First-principles data

ordered MoS0.5Se1.5 (space group #2), neutral point defect Mo_i, 24-atom host supercell by optB88-vdW (remark: doubtful: the moment doesn't fit the electron count, so bands are partly filled on this k-mesh) -> net spin magnetisation per cell 4.115 μ_B, largest local magnetic moment (spin contribution) 2.543 μ_B
WN2 (space group #187) by DFT (PBEsol) -> cell volume per atom 9.4 A^3/atom; vs experiment: WN2 (R-3m): volume = 13.18 Å³/atom (diffraction)
rocksalt HfN(001) surface (space group #225), film thickness 9.0 Å by r2SCAN meta-GGA -> near-Fermi-level density of states (DOS, window half-width ≈ 0.2 eV) 0.438 states/eV per atom
WSiC2 (space group #186) by SevenNet-l3i5 (machine-learned potential) (remark: without LO-TO splitting) -> highest phonon wavenumber at q = 0 (without LO–TO splitting) 922 cm^-1
GaN(10-10) surface, film thickness 5.6 Å by DFT (PBE) -> surface energy per unit area 1.40 J/m²
HgGeCl6, freestanding sheet by PBE+D3 -> EA 4.92 eV
VSi3C4(11-20) surface (space group #156), film thickness 7.8 Å by DFT (PBE) -> magnetic moment 0.02 Bohr magnetons per atom
NbO2, neutral point defect v_O in a sheet, biaxial ε∥ = +1%, cell size 36 atoms, Nb-rich chemical potentials by DFT (PBE) -> defect formation enthalpy ΔHf -0.66 eV
Sn14GeC (space group #216) by GFN1-xTB (tight binding) -> highest zone-center phonon frequency of the computed cell 464.6 cm^-1, mixing energy relative to Sn7Ge and Sn7C in the P-43m structure 1.809 meV/atom
NiCrTe2, (11-20)-oriented film, thickness ≈ 8 Å, Se substituted for the outermost Te by DFT (PBEsol) -> magnetic moment 0.69 Bohr magnetons per atom
InAlN2 (space group Cm), Si substituting for N (site 2 of 6), 1 in 18 by HSE06 hybrid DFT -> calculated widest DOS gap near the Fermi level EF 0.540 eV, calculated E_LUMO − E_HOMO 0.349 eV, net spin magnetisation per cell 1 μ_B, largest local magnetic moment (spin contribution) 0.203 μ_B; vs experiment: Al0.5In0.5N (alloy, wurtzite, P63mc): optical gap = 2.56 eV (film, sputtered on sapphire, degenerate n-type 10^20-10^21 cm-3, Burstein-Moss shifted)
ordered Mg0.25Cd0.25Zn0.5S(11-20) surface (space group #160), film thickness 3.9 Å by DFT (PBEsol) -> ionization potential (IP) 6.23 eV
ordered PtIn1.5Ga0.5 (space group #115), neutral point defect v_In (site 2 of 3), supercell size: 24 atoms, reference: pure elements by AM05 (remark: doubtful: it includes the strain energy of another functional's geometry) -> defect formation enthalpy ΔHf 1.95 eV
beta-GaS, point defect Cl_S, sublattice concentration 1/16 by r2SCAN+D3(BJ) -> unit cell dimension a 3.580 Å, lattice parameter c 15.52 Å, ⟨d⟩ from the doped site to its 3 NNs 2.579 Å, ΔV_atom/V_atom 0.211 %
4H-NbSe2 by LDA+SOC -> near-Fermi-level density of states (DOS, window half-width ≈ 0.4 eV) 0.743 states/eV per atom
Fe2BaS4(100) surface (space group #87), film thickness 3.6 Å by DFT-LDA (remark: doubtful) -> electron work function 4.51 eV